Task: estimate the PBEsol result for Sn4SiGe3 (P3m1) (under +3% of biaxial strain in the (0001) plane (on the ordered crystal's own axes)).
Answer: DOS near E_F (about ±0.4 eV) 0.147 states/eV per atom

Q: What does MACE-MPA-0 (machine-learned potential) give for Ge substituting for B in BAlSb2 (R3m) (1 in 7)?
A: The substitutional energy is -1.11 eV.

Q: What does HSE06 give for substitutional B (B_{C}) in a sheet of carbon (C) (12.5% B) (remark: doubtful: the moment doesn't fit the electron count, so bands are partly filled on this k-mesh)?
A: The calculated max. energy gap near E_F is 0.242 eV, the calculated gap between the highest occupied and lowest unoccupied levels is 0.000 eV, the net spin magnetisation per cell is 0.556 Bohr magnetons and the largest on-site spin moment is 0.105 Bohr magnetons.

Q: What does BLYP give for Sn-site Bi (Bi_{Sn}) (next to 3 S and 3 Se) in rhombohedral Sn4S5Se3 (R3m) (1 in 8) (remark: doubtful: it includes the strain energy of another functional's geometry)?
A: The substitutional energy is 0.69 eV.

Q: What does PBEsol give for rhombohedral Sn2SSe (R-3m)?
A: The ΔE_f is -0.45 eV atom⁻¹.

Task: estimate the SevenNet-l3i5 (machine-learned potential) result for a neutral P vacancy (V_{P}) in trigonal CsSbP2O8 (P-3) (36-atom cell, from the pure elements).
Answer: defect formation enthalpy ΔH_f 10.86 eV

Task: estimate the vdW-DF-cx result for tetragonal HfNbCP (P4/mmm).
Answer: mean atomic volume 14.2 Å3/atom

Q: What does SevenNet-0 (machine-learned potential) give for Cl substituting for S (site 2 of 2) in Pt2S2SeTe (P3m1) (1 in 8) (remark: doubtful: it includes the strain energy of another functional's geometry)?
A: The substitutional energy is -0.37 eV.

Q: What does HSE06 give for In-site Mg (Mg_{In}) (next to 3 As and 1 Sb) in trigonal In2AlAs2Sb (P3m1) (under -1.6% of biaxial strain in the (0001) plane (on the ordered crystal's own axes), 25% Mg)?
A: The calculated gap between the highest occupied and lowest unoccupied levels is 0.000 eV.

Task: estimate the PBEsol result for a sheet of CuTe.
Answer: work function 4.46 eV

Task: estimate the PBE result for orthorhombic calcium chloride (Pnnm).
Answer: ΔE_f -2.46 eV atom⁻¹
Experimentally, it has a formation enthalpy of -795.8 kJ/mol (hydrophilite, 298.15 K).

Q: What does PBE+D3(BJ) give for Te-site As (As_{Te}) (site 2 of 4) in triclinic Sb2SeTe2 (P1) (1 in 12)?
A: The calculated gap between the highest occupied and lowest unoccupied levels is 0.000 eV.

Task: estimate the PBEsol result for NbC (I4/mmm) (under +1.6% of biaxial strain in the (001) plane).
Answer: DOS near E_F (about ±0.4 eV) 0.376 states/eV per atom

Q: What does PBEsol give for a neutral Ga vacancy (4-fold site) in GaAlNAs (P3m1) (32-atom cell)?
A: The average outward movement of the atoms coordinating the defect site is -0.369 Å and the maximum host-atom displacement is 0.415 Å.

Task: estimate the PET-OMAD-S+D3(BJ) (machine-learned potential) result for a nanosheet of rhombohedral WSSe (R3m) (1 layer).
Answer: cleaving energy 0.93 J/m^2

Q: What does PET-OMat-S+D3(BJ) (machine-learned potential) give for a neutral S vacancy (V_{S}) (site 2 of 3) in trigonal Zr2S3Se (P-3m1) (36-atom cell, from the pure elements)?
A: The defect formation enthalpy ΔH_f is 3.27 eV.

Q: What does PBEsol give for the trigonal CaAl2PbSi(11-20) surface (P3m1) (8.7 Å film)?
A: The E_vac − E_CBM is 3.54 eV.

Q: What does PBE+D3(BJ) give for a sheet of delta-GaSe (P63mc) (3 layers)?
A: The VBM depth below vacuum is 5.30 eV.
Experiment gives GaSe (P-6m2) an ionisation energy of 5.4 eV (ultraviolet photoemission in ultrahigh vacuum).

Task: estimate the PET-OMat-S (machine-learned potential) result for orthorhombic SiSn (Pmma).
Answer: Voigt–Reuss–Hill shear modulus 29.60 GPa and isotropic Young's modulus in the Voigt–Reuss–Hill (VRH) scheme 74.69 GPa

Task: estimate the PBEsol result for trigonal B3BiAsSb (P3m1).
Answer: cell length a 3.645 Å, c lattice constant 8.933 Å, density ρ 7.079 g/cm3, average nearest-neighbour interatomic distance 2.172 Å and shortest interatomic distance 2.044 Å

Task: estimate the PBE result for a nanosheet of AgP2BiSe6.
Answer: calculated max. energy gap near E_F 1.463 eV and calculated gap between the highest occupied and lowest unoccupied levels 1.463 eV

Task: estimate the SevenNet-l3i5 (machine-learned potential) result for a neutral Al vacancy (V_{Al}) in A15 Mo3Al (Pm-3n) (32-atom cell, Mo-rich).
Answer: defect formation enthalpy ΔH_f 2.37 eV

Task: estimate the HSEsol result for the (010) surface of HfVO4 (Cmmm) (6.6 Å film) (remark: doubtful: this k-mesh is coarse for a metal).
Answer: E_vac − E_CBM 4.95 eV

Task: estimate the WC result for a sheet of WMoSe4 (Pmmn) (1 layer) (remark: doubtful: it includes the strain energy of another functional's geometry).
Answer: ΔE_f -0.65 eV atom⁻¹